DFT results

According to DFT (LDA), ordered GeZr₀.₅Ti₀.₅O₃ (P4/mmm) has a conduction-band effective mass of 0.26 mₑ. According to PET-OMat-S (machine-learned potential), Zr₄MgAlC₂ (zirconium magnesium aluminum carbide) (P-6m2) has an elastic modulus C44 of 36.82 GPa. According to DFT (r2SCAN), pyrite-type osmium diselenide (under biaxial strain of -2.4% in the (001) plane) has a mean density of states in a window of roughly ±0.4 eV centred on E_F of 0.060 states/eV per atom. According to DFT (LDA), Hf3IrSi4 (Pm) has a mean density of states in a window of roughly ±0.2 eV centred on E_F of 0.374 states/eV per atom. According to PBE+U, K2TlV3F12 (R-3m) has a V/N of 17 A^3/atom. At the rev-vdW-DF2 level, Pt2SSeTe2 (P3m1) shows a lattice parameter a of 3.899 angstrom, a c lattice constant of 9.916 angstrom, a ρ_calc of 9.622 g/cm^3 and a ⟨d_NN⟩ of 2.592 angstrom. At the DFT (PBEsol) level, Si3N2P2 (P21/m) shows a V/N of 14 A^3/atom. As measured, MgAg (Pm-3m) has a formation enthalpy of -37.6 kJ/mol (B2). At the DFT (LDA) level, CsCl-type MgAg shows a ΔH_f of -0.3 eV/atom. Experiment gives TiS2 (P-3m1) a bulk modulus of 45.9 GPa (by x-ray diffraction under pressure). According to vdW-DF-C09, TiS₂ (titanium disulfide) (P-3m1) has a bulk modulus K of 48 GPa. At the DFT (PBE) level, Ge₇C (P3m1) (remark: doubtful) shows a mean density of states in a window of roughly ±0.2 eV centred on E_F of 0.074 states/eV per atom. At the PET-MAD-S 1.6 (machine-learned potential) level, an atomically thin sheet of SnMgO₂ (tin magnesium oxide) (biaxial in-plane strain ε = +1%) shows a strain energy per atom of 0.972 meV/atom and a mean normal membrane stress (tension positive) of 1.117 N/m. At the PET-OMat-S+D3(BJ) (machine-learned potential) level, ordered In₀.₇₅Ga₀.₂₅Se₀.₅S₀.₅ (P3m1) shows an elastic modulus C44 of 8.07 GPa. According to DFT (LDA), L11 NiCu has a V/N of 10 A^3/atom. According to HSE03, NaCuH₂S₂ (Pccm) (under biaxial strain of +0.5% in the (010) plane) has a calculated min. direct gap of 2.821 eV. At the DFT (PBEsol) level, CuCo2S4 (Fd-3m) (at 2.5 GPa) shows a minimum optical phonon frequency ω_min at the Γ point (imaginary modes negative) of 139.7 cm⁻¹. Experimentally, unstrained K2TiF6 (P-3m1) has a refractive index of 1.475 (at 589 nm). At the DFT (r2SCAN) level, K2TiF6 (P-3m1) (+4.5% shear strain between [11-20] and [1-100]) shows a minimum optical phonon frequency ω_min at the Γ point (imaginary modes negative) of 56.32 cm⁻¹, an ε_∞ (isotropic average) of 2.243 and a mean long-wavelength refractive index of 1.498.